Calculated properties

Formula & Symmetry & System & Theory & Calculated energy gap [eV] & lab value \\
\hline
Nb$_{6}$PtAg & Pm$\bar{3}$ & - & PBEsol+DMFT & 0.00 & - \\
B3P2Sb & Imm2 & - & OFR2 & 0.61 & - \\
alpha-MgH2 & P42/mnm & at 4.5 GPa & rSCAN & 4.37 & - \\
YGa2AlN4 & I-4 & on the lattice of ScGa2AlN4 & HSE06 & 3.59 & - \\
zinc-blende ZnTe & - & uniaxially strained by +2.4% along [001], zero transverse strain & HSE06 & 2.08 & unstrained ZnTe (F-43m): band gap 2.39 eV (2 K) \\
KLu$_{2}$NbO$_{6}$ & C2/m & - & PBE0+SOC & 5.94 & - \\
Cs$_{2}$PdF$_{6}$ & P$\bar{3}$m1 & at a pressure of 5 GPa & r2SCAN+D3(BJ) & 2.76 & - \\
BaCu$_{2}$SnS$_{3}$Se & P1 & - & GW (G0W0@r2SCAN) & 1.69 & BaCu2SnS3Se (P31): band gap 1.8 eV \\
LuNiGa & P$\bar{6}$m2 & - & HSE06 & 0.00 & - \\
Li3AsSe3S & Cm & - & evGW@r2SCAN & 3.72 & - \\
ZrNiSi & Imma & - & PBEsol & 0.00 & - \\
Pd$_{4}$Zn$_{3}$Al & I4/mmm & - & r2SCAN+SOC & 0.00 & - \\